| Formula | Symmetry | System | lab value | Method | Computed band gap [eV] |
|---|---|---|---|---|---|
| Pd7PtIn4 | P-1 | - | - | HSEsol | 0.00 |
| ZnPd4La | No. 65 | biaxially strained by -1.5% in the (100) plane | - | HISS | 0.00 |
| Mg2NaKP2 | No. 99 | - | - | PBEsol | 1.46 |
| Pt5ScS | No. 123 | - | - | HSE06 | 0.00 |
| Sn2CdPb3S6 | No. 12 | - | - | HISS+SOC | 0.53 |
| In3PSb2 | P3m1 | - | - | rVV10 | 0.00 |
| ordered Al0.5Ga0.5Sb | No. 115 | - | - | PBEsol | 0.41 |
| stannous chloride (SnCl2) | No. 12 | - | SnCl2 (Pnma): band gap = 3.9 eV (300 K, diffuse reflectance) | evGW@r²SCAN | 3.62 |